DFT results

HfTi2N3 (space group I4/mmm) by DFT-PBEsol => near-Fermi-level density of states (DOS, window half-width ≈ 0.2 eV) 0.363 states/eV per atom
Ba2RuNbO6 (space group P4/mmm), +1.5% biaxial strain in the (110) plane by vdW-DF2 => near-Fermi-level density of states (DOS, window half-width ≈ 0.2 eV) 0.293 states/eV per atom, spin polarisation of the electronic states near the Fermi level -41.70 %, highest spin moment of any atom 0.827 Bohr magnetons, strain energy Es 5.343 meV atom⁻¹, mean in-plane stress σ∥ (positive = tensile) 3.787 GPa
rock salt ZrN (space group Fm-3m), (001)-plane biaxial strain: -1.5% by DFT-r2SCAN => near-Fermi-level density of states (DOS, window half-width ≈ 0.2 eV) 0.319 states/eV per atom, average band velocity magnitude at EF 10.47 10⁵ m/s, strain energy Es 11.00 meV atom⁻¹, mean in-plane stress σ∥ (positive = tensile) -10.16 GPa
Ag2In (space group Cm), +2.4% biaxial strain in the (001) plane by DFT-PBEsol => near-Fermi-level density of states (DOS, window half-width ≈ 0.2 eV) 0.250 states/eV per atom
MnTe (space group P6_3/mmc), (11-20)-plane biaxial strain: +3% by DFT-PBEsol (remark: doubtful) => near-Fermi-level density of states (DOS, window half-width ≈ 0.2 eV) 0.295 states/eV per atom
TiNbN2 (space group P4/mmm), constrained to the ZrNbN2 lattice by DFT-PBEsol => near-Fermi-level density of states (DOS, window half-width ≈ 0.2 eV) 0.544 states/eV per atom
VFeS2F2 (space group Pmm2) by rev-vdW-DF2 => near-Fermi-level density of states (DOS, window half-width ≈ 0.2 eV) 0.789 states/eV per atom, spin polarisation of the electronic states near the Fermi level -9.23 %, highest spin moment of any atom 2.213 Bohr magnetons
H2PtO2 (space group P-3m1) by DFT (LDA) => near-Fermi-level density of states (DOS, window half-width ≈ 0.2 eV) 0.346 states/eV per atom
HfZrNbN3 (space group I4mm), (001)-plane biaxial strain: +1.6% by revPBE => near-Fermi-level density of states (DOS, window half-width ≈ 0.2 eV) 0.372 states/eV per atom
PbCdS2 (space group P-6m2), constrained to the PbCdSe2 lattice by rev-vdW-DF2 (remark: doubtful: a control may not isolate what it is meant to, or may not be quite as described) => near-Fermi-level density of states (DOS, window half-width ≈ 0.2 eV) 0.408 states/eV per atom
Cd4SSe3 (space group Pmm2) by rev-vdW-DF2 (remark: doubtful) => near-Fermi-level density of states (DOS, window half-width ≈ 0.2 eV) 0.066 states/eV per atom
Ag2CoGeO4 (space group P-3m1), (10-10)-plane biaxial strain: -1% by PBE+D3(BJ) => near-Fermi-level density of states (DOS, window half-width ≈ 0.2 eV) 0.297 states/eV per atom, strain energy Es 1.556 meV atom⁻¹, mean in-plane stress σ∥ (positive = tensile) -1.752 GPa
MoAg (space group Cmmm), (010)-plane biaxial strain: -2.4% by WC => near-Fermi-level density of states (DOS, window half-width ≈ 0.2 eV) 0.712 states/eV per atom, average band velocity magnitude at EF 5.705 10⁵ m/s
CrN (space group Fm-3m), constrained to the NbN lattice by DFT-PBEsol => near-Fermi-level density of states (DOS, window half-width ≈ 0.2 eV) 0.855 states/eV per atom, average band velocity magnitude at EF 2.178 10⁵ m/s, spin polarisation of the electronic states near the Fermi level 79.26 %, highest spin moment of any atom 2.803 Bohr magnetons; vs measured: unstrained CrN (Fm-3m): ordered moment 2.4 μB (for Cr, in the orthorhombic phase below the Néel point, by neutron diffraction)
TiAlCo4 (space group F-43m) by DFT (LDA) => near-Fermi-level density of states (DOS, window half-width ≈ 0.2 eV) 1.229 states/eV per atom, highest spin moment of any atom 0.000 Bohr magnetons
GeSiCSn (space group R3m), -2% [0001] uniaxial strain by DFT (LDA) => near-Fermi-level density of states (DOS, window half-width ≈ 0.2 eV) 0.024 states/eV per atom, strain energy Es 5.264 meV atom⁻¹, σ_uniaxial (tensile > 0) -4.824 GPa
AlMoN2 (space group P-3m1) by DFT (LDA) => near-Fermi-level density of states (DOS, window half-width ≈ 0.2 eV) 0.275 states/eV per atom, average band velocity magnitude at EF 6.607 10⁵ m/s
PbZnTe2 (space group R-3m) by WC => near-Fermi-level density of states (DOS, window half-width ≈ 0.2 eV) 0.190 states/eV per atom, average band velocity magnitude at EF 5.583 10⁵ m/s
NbCrCN (space group P3m1) by DFT (LDA) => near-Fermi-level density of states (DOS, window half-width ≈ 0.2 eV) 0.487 states/eV per atom, average band velocity magnitude at EF 2.683 10⁵ m/s
TaNbAsP (space group Imm2) by DFT-PBE (remark: doubtful: the k-mesh, or the interpolation on it, may be too coarse) => near-Fermi-level density of states (DOS, window half-width ≈ 0.2 eV) 0.150 states/eV per atom
LuRu3B2 (space group P6/mmm), (0001)-plane biaxial strain: +3% by DFT-r2SCAN => near-Fermi-level density of states (DOS, window half-width ≈ 0.2 eV) 0.647 states/eV per atom, strain energy Es 31.59 meV atom⁻¹, mean in-plane stress σ∥ (positive = tensile) 12.73 GPa
Zr2Nb4C3 (space group P-3m1) by PW91 => near-Fermi-level density of states (DOS, window half-width ≈ 0.2 eV) 0.626 states/eV per atom
CsK (space group Pm-3m), -3% biaxial strain in the (001) plane, other dimensions held by DFT-r2SCAN => near-Fermi-level density of states (DOS, window half-width ≈ 0.2 eV) 0.919 states/eV per atom, average band velocity magnitude at EF 4.719 10⁵ m/s, strain energy Es 3.197 meV atom⁻¹, mean in-plane stress σ∥ (positive = tensile) -0.161 GPa
CoCuSbP (space group P3m1), (11-20)-plane biaxial strain: +1% by DFT-r2SCAN => near-Fermi-level density of states (DOS, window half-width ≈ 0.2 eV) 0.488 states/eV per atom, average band velocity magnitude at EF 5.346 10⁵ m/s, strain energy Es 1.526 meV atom⁻¹, mean in-plane stress σ∥ (positive = tensile) 1.546 GPa
Ca2ZnBi2 (space group Ibam) by optB86b-vdW => near-Fermi-level density of states (DOS, window half-width ≈ 0.2 eV) 0.103 states/eV per atom
Ti2VCu3 (space group P3m1), at 15 GPa by DFT-PBE => near-Fermi-level density of states (DOS, window half-width ≈ 0.2 eV) 0.815 states/eV per atom
Ti3InN4 (space group Pm-3m) by WC => near-Fermi-level density of states (DOS, window half-width ≈ 0.2 eV) 0.464 states/eV per atom
CoAgAl (space group P3m1), (0001)-plane biaxial strain: +2.4% by DFT-PBE => near-Fermi-level density of states (DOS, window half-width ≈ 0.2 eV) 0.742 states/eV per atom, average band velocity magnitude at EF 3.199 10⁵ m/s, spin polarisation of the electronic states near the Fermi level -44.25 %, highest spin moment of any atom 1.106 Bohr magnetons, strain energy Es 10.19 meV atom⁻¹, mean in-plane stress σ∥ (positive = tensile) 4.785 GPa
BaSrIrO4 (space group I4mm) by DFT-PBEsol => near-Fermi-level density of states (DOS, window half-width ≈ 0.2 eV) 0.535 states/eV per atom
YMg3 (space group Fm-3m), at 3 GPa by DFT-PBEsol => near-Fermi-level density of states (DOS, window half-width ≈ 0.2 eV) 0.441 states/eV per atom, average band velocity magnitude at EF 6.446 10⁵ m/s
MnIrPt4Al2 (space group R-3m) by DFT-PBEsol => near-Fermi-level density of states (DOS, window half-width ≈ 0.2 eV) 0.596 states/eV per atom, spin polarisation of the electronic states near the Fermi level 7.69 %, highest spin moment of any atom 3.569 Bohr magnetons
B2 PdIn by revPBE => near-Fermi-level density of states (DOS, window half-width ≈ 0.2 eV) 0.399 states/eV per atom, average band velocity magnitude at EF 9.401 10⁵ m/s